Computed values

When the (0001) face of hexagonal UPt$_{3}$ (t$_{film}$ = 7.4 Å) is calculated with PBEsol+SOC (remark: doubtful), the net moment is 0.30 μB per atom.
We ran PBEsol on the neutral Ir vacancy (Vac$_{Ir}$) (next to 12 Ir) in cubic VIr$_{7}$ [Fm$\bar{3}$m] (supercell of 32 atoms) and found that its density of states within about 0.4 eV of the Fermi level is 0.806 states/eV per atom.
We ran r²SCAN on neutral interstitial C (C$_{i}$) in monoclinic Ca$_{3}$Pt$_{2}$Ge$_{3}$ [P2$_{1}$/m] (supercell of 32 atoms) and found that its largest shift of a host atom is 0.277 Å.
When orthorhombic PtSi [Pnma] is calculated with PBEsol, the energy of formation is -0.73 eV per atom. In the lab, PtSi (Pnma) shows a formation enthalpy of -120 kJ/mol, or -0.62 eV/atom (298.15 K).
When the (001) surface of ZrB12 [Fm-3m] (7.4 Å film) is calculated with r2SCAN+SOC, the surface energy is 4.03 J/m².
When orthorhombic Pb$_{3}$Zr$_{2}$TiO$_{9}$ [Amm2] is calculated with HSE06, the calculated widest gap near the Fermi level is 3.800 eV and the calculated gap between filled and empty levels is 3.800 eV.
When a Re substitutional on Ti (Re$_{Ti}$) in TiO$_{2}$-II (1 out of 8) is calculated with PBEsol, the net spin moment of the cell is 3 μB and the largest spin moment on one atom is 1.310 μB.
We ran SCAN on cubic NbO [Pm$\bar{3}$m] and found that its density of states within about 0.4 eV of the Fermi level is 0.351 states/eV per atom.
We ran r2SCAN+D3(BJ) on tetragonal Cu$_{2}$AlBSe$_{4}$ [I$\bar{4}$] and found that its hole mass (harmonic mean over directions) is 0.530 m_e.
When a neutral Br interstitial in Cs3RbBr4 [I4/mmm] (32-atom cell) is calculated with LDA, the calculated widest gap near the Fermi level is 2.569 eV and the calculated gap between filled and empty levels is 0.239 eV.
When a neutral Lu vacancy in LuF3 [Pm-3m] (32-atom cell, Lu-rich) is calculated with r2SCAN+D3(BJ) (remark: doubtful: it includes the strain energy of another functional's geometry), the defect formation energy is 20.80 eV.
When the neutral Te vacancy (V$_{Te}$) (site 2 of 2) in trigonal Cd$_{3}$Zn$_{3}$S$_{4}$Te$_{2}$ [P3m1] (36-atom simulation cell, with respect to the elemental phases) is calculated with PBEsol, the defect formation energy is 2.92 eV.
We ran r2SCAN+rVV10 on the (10-10) surface of Y2MnGa3 [P63/mmc] (4.8 Å film) (remark: doubtful) and found that its density of states within about 0.2 eV of the Fermi level is 0.427 states/eV per atom.
When the neutral U vacancy (V$_{U}$) in alpha-UO$_{3}$ [P$\bar{3}$m1] (supercell size: 36 atoms, chemical potential limit: O-rich) is calculated with HSE06 (remark: doubtful: it includes the strain energy of another functional's geometry), the defect formation energy is 8.46 eV.
When the (11$\bar{2}$0) face of rhombohedral GeHfO$_{3}$ [R3m] (t$_{film}$ = 11.5 Å) is calculated with HSE06, the mean distance to the nearest neighbour is 1.895 Å, the distance between the film's outermost nuclei is 13.03 Å and the shortest distance between two atoms is 1.790 Å.
We ran r2SCAN+SOC on the (110) face of tetragonal Sn$_{2}$HgS$_{3}$ [I4/mmm] (t$_{film}$ = 11.5 Å) (remark: doubtful: it includes the strain energy of another functional's geometry) and found that its surface energy is -0.02 J/m².
We ran r²SCAN on KLuW2O8 [C2/c] and found that its lattice constant a is 10.64 Å, its lattice constant b is 10.25 Å and its lattice constant c is 7.484 Å. As measured, it has a = 10.576, b = 10.214, c = 7.487 Å (single crystal, single-crystal X-ray diffraction, on the paper's own axes).
When the neutral Ti vacancy (Vac$_{Ti}$) (site 2 of 2) in trigonal Hf$_{3}$Ti$_{2}$VN$_{6}$ [P3m1] (48-atom simulation cell, with respect to the elemental phases) is calculated with r2SCAN+rVV10 (remark: doubtful: it includes the strain energy of another functional's geometry), the defect formation energy is 3.35 eV.
We ran r²SCAN on Hf substituting for Pt in Pt2B [P63/mmc] (6.25% Hf) and found that its density of states within about 0.4 eV of the Fermi level is 0.361 states/eV per atom.
We ran PBEsol on the neutral C vacancy (Vac$_{C}$) in hexagonal V$_{4}$InAlC$_{2}$ [P$\bar{6}$m2] (supercell of 32 atoms) and found that its density of states within about 0.4 eV of the Fermi level is 0.679 states/eV per atom.
When a thin film exposing the (110) face of Ti$_{3}$V (thickness ≈ 11 Å) is calculated with r²SCAN (remark: doubtful: the average over energy may be far from the value at the Fermi level itself, and can even change the other way), the density of states within about 0.2 eV of the Fermi level is 1.261 states/eV per atom.
When orthorhombic Hf$_{2}$ZrTi$_{3}$In$_{2}$ [Fmmm] is calculated with vdW-DF-cx, the density of states within about 0.4 eV of the Fermi level is 1.143 states/eV per atom.
When Mg3Cd3S5Se [Pm] is calculated with r²SCAN, the lattice constant a is 7.109 Å, the lattice constant b is 4.111 Å and the lattice constant c is 10.09 Å.
When neutral interstitial O (O$_{i}$) in tetragonal BaAg$_{2}$F$_{8}$ [I422] (supercell of 33 atoms) is calculated with HSE06, the calculated widest gap near the Fermi level is 3.160 eV and the calculated gap between filled and empty levels is 3.160 eV.